Calculated properties

| crystal | symmetry | system | experimental value | theory | remark | ionization energy [eV] |
|---|---|---|---|---|---|---|
| CdHgS2 | Pmn21 | (110) surface, 14.6 Å film | - | HSE06@PBE | - | 6.34 |
| (100)-oriented theta-alumina surface | - | 11.6 Å thick | - | DFT-PBEsol | - | 7.07 |
| (11-20)-oriented rhombohedral GeSi3 surface | R3m | slab thickness 7.8 Å, H-passivated | - | DFT-PBEsol | - | 4.63 |
| (11-20)-oriented trigonal Hg2SSe surface | P3m1 | 4.3 Å thick | - | DFT-PBEsol | - | 5.54 |
| (001)-oriented tetragonal bismuth oxide surface | P-421c | 5.5 Å thick | - | optB88-vdW | - | 6.73 |
| (110)-oriented double perovskite barium yttrium tantalate surface | Fm-3m | 9.0 Å thick | - | DFT-PBE | - | 5.25 |
| (110)-oriented indium antimonide surface | - | 11.4 Å thick | ionisation energy = 4.84 eV (single crystal, (110) face, 1x1 surface) | DFT-PBE | - | 4.44 |
| (100)-oriented orthorhombic Si5C surface | Imm2 | 3.5 Å thick | - | DFT-PBEsol | - | 5.21 |
| (0001)-oriented corundum-type indium oxide surface | - | 4.8 Å thick | In2O3 (Ia-3): ionisation energy = 8.15 eV | DFT-PBE | - | 5.57 |
| rhombohedral Sb2Se2Te | R-3m | sheet, 2-layer | - | PBE+D3(BJ) | - | 5.09 |
| (0001)-oriented β-tin nitride surface | P63/m | 8.6 Å thick | Sn3N4 (Fd-3m): ionisation energy = 5.9 eV (film) | DFT (r2SCAN) | - | 5.95 |
| monoclinic Ga8Se7S | Cm | sheet, 1-layer slab | - | PBE+D3(BJ) | doubtful | 5.87 |
| ordoñezite (zinc antimonate) | - | (001) surface, 4.7 Å thick | - | DFT-PBEsol | - | 7.09 |
| rutile-type ZrO2 | P42/mnm | (100) surface, 12.3 Å film | - | HSE06@PBE | - | 8.75 |
| (010)-oriented monoclinic Si3GeC2 surface | Cc | 15.1 Å thick | - | HSEsol | - | 5.27 |
| (11-20)-oriented rhombohedral AlGaO3 surface | R3m | 10.8 Å thick | - | HSE06@PBE | - | 8.11 |
| (010)-oriented orthorhombic Ga2InN3 surface | Imm2 | 5.0 Å thick | - | HSE06@PBE | - | 6.67 |
| reidite (zirconium silicate) | I41/a | (001) surface, 10.6 Å thick | - | DFT (LDA) | - | 7.73 |
| (11-20)-oriented hexagonal VTl2CS surface | P-6m2 | 3.5 Å thick | - | DFT-PBEsol | - | 3.60 |
| (110)-oriented tetragonal WSiO4 surface | I41md | 6.5 Å thick | - | DFT (r2SCAN) | - | 4.88 |
| (100)-oriented orthorhombic VTaO5 surface | Pmn21 | 9.4 Å thick | - | DFT-PBEsol | - | 6.72 |
| rhombohedral antimony telluride | R-3m | sheet, 1-layer slab | - | revPBE+D3(BJ) | - | 4.04 |
| (010)-oriented orthorhombic Ga2AsSb surface | Pmc21 | 21.9 Å thick | - | DFT-PBE | - | 4.44 |
| (11-20)-oriented rhombohedral cesium hexafluoroniobate surface | R-3 | 12.0 Å thick | - | DFT-PBEsol | - | 9.46 |